Calculated properties

At the SevenNet-0 (machine-learned potential) level, Rh2Pt7 [P-31m] shows a volume of 15.4 Å³/atom.

According to PET-OMAD-S (machine-learned potential), La4Ni3O8 [I4/mmm] has a volume of 13.3 Å³/atom. When it is measured, the volume is 13.72 Å³/atom (diffraction).

At the PET-OMat-S (machine-learned potential) level, Ta4CoAl3 [Cm] shows a volume of 16.3 Å³/atom.

According to MACE-MPA-0 (machine-learned potential), SrAuCdGe2 [I-4m2] has a volume of 22.8 Å³/atom.